orthorhombic CS2 [Pnma] | r2SCAN+D3(BJ) | hole eff. mass (directional harmonic avg.) 1.583 m₀
tetragonal VSn4 [I-42m] | PBEsol+DMFT | largest screened d-shell local moment in the paramagnetic phase 0.886 μ_B | instantaneous d-shell moment (maximum over sites) 2.123 μ_B | quasiparticle mass enhancement 1.600
rhombohedral BSiPN4 [R3] | PET-OMat-S (machine-learned potential) | Voigt–Reuss–Hill shear modulus 94.36 GPa | modulus of elasticity (Hill average) 245.5 GPa | c11 439.6 GPa | c12 112.1 GPa | c13 100.4 GPa | c33 355.0 GPa
tetragonal CaAg2SnS4 [I-42m] | DD-RSH-CAM | theoretical bandgap 2.57 eV
rhombohedral NiCuF6 [R-3] | DFT-r2SCAN (remark: doubtful) | near-Fermi-level density of states (DOS, window half-width ≈ 0.2 eV) 0.328 states/eV per atom | spin polarisation near the Fermi level -100 % | largest on-site spin moment 1.005 μ_B
VPd2Cu [Fmmm] | DFT-r2SCAN | V/N 13.8 Å^3/atom
cubic Ne [Fm-3m] | DFT-PBEsol | electron effective mass 0.77 m₀ [observed: Ne (solid, Fm-3m): electron mass 0.5 m_e (from Wannier series of Xe impurity, impurity exciton spectra)]
orthorhombic Ag2Te3 [Fdd2] | MACE-MPA-0 (machine-learned potential) | bulk modulus B_0 24 GPa
Ag6Ge2O7 [P21], +1% uniaxial strain along [001] | PET-OMAD-S (machine-learned potential) | E(ε) − E(0) 0.067 meV atom⁻¹ | σ (uniaxial, tension positive) 0.194 GPa
hexagonal SiSn [P6_3mc] | PET-OMat-S (machine-learned potential) | V/N 28.0 Å^3/atom
tetragonal Fe2NiSn [P4/mmm], in the Ir2NiSn lattice | DFT-r2SCAN | near-Fermi-level density of states (DOS, window half-width ≈ 0.2 eV) 0.586 states/eV per atom | average band velocity magnitude at E_F 4.522 10⁵ m/s | spin polarisation near the Fermi level -40.87 % | largest on-site spin moment 3.018 μ_B
4H-ZnS [P63mc], started as P63mc | HISS | theoretical bandgap 3.96 eV [observed: band gap 3.85 eV (4H)]
hexagonal NaInAsH [P6_3mc] | DFT (LDA) | Voigt–Reuss–Hill shear modulus 20.66 GPa | modulus of elasticity (Hill average) 51.00 GPa | c11 84.48 GPa | c12 28.86 GPa | c13 18.70 GPa
monoclinic HfZrW4Mo2C6 [Pm] | DFT-PBEsol | formation energy from the elements -0.32 eV atom⁻¹
FeIr2Co [Pmmn] | DFT-PBEsol | near-Fermi-level density of states (DOS, window half-width ≈ 0.2 eV) 1.259 states/eV per atom | spin polarisation near the Fermi level 25.94 % | largest on-site spin moment 1.899 μ_B
trigonal NiAg2Cu3Sn6 [P3m1] | DFT (LDA) | near-Fermi-level density of states (DOS, window half-width ≈ 0.4 eV) 0.390 states/eV per atom
Mg5Ag6Pb [Immm] | DFT-r2SCAN | crystal density 7.150 g/cm3 | average nearest-neighbor distance 2.827 Å | lattice constant a 4.684 Å | cell parameter along the b axis 6.869 Å | unit cell dimension c 14.09 Å | mean distance between the lead site and the 14 closest atoms 3.166 Å
trigonal Hf3Ti2Se9Te [P3m1] | rev-vdW-DF2 | formation energy from the elements -1.22 eV atom⁻¹
Sc5RhNi4 [P4/mmm] | vdW-DF-C09 (remark: doubtful: it includes the strain energy of another functional's geometry) | formation energy from the elements -0.60 eV atom⁻¹
orthorhombic LaRu2Si [Cmcm] | DFT-PBEsol | lattice constant a 4.296 Å | cell parameter along the b axis 16.25 Å | unit cell dimension c 4.258 Å | crystal density 8.248 g/cm3 | average nearest-neighbor distance 2.550 Å
orthorhombic RbPaF6 [Cmme] | PET-MAD-S 1.6+D3(BJ) (machine-learned potential) | V/N 18.3 Å^3/atom [observed: volume 17.73 Å³/atom (diffraction)]
monoclinic Rb2PbCl4 [C2/m] | WC | formation energy from the elements -1.77 eV atom⁻¹
Li4Pb2S5O [Cm] | DFT-PBEsol | V/N 20.2 Å^3/atom
orthorhombic MgHg2Zn2S5 [C222_1] | DFT-r2SCAN | lattice constant a 5.635 Å | cell parameter along the b axis 28.49 Å | unit cell dimension c 5.640 Å | crystal density 5.256 g/cm3 | average nearest-neighbor distance 2.417 Å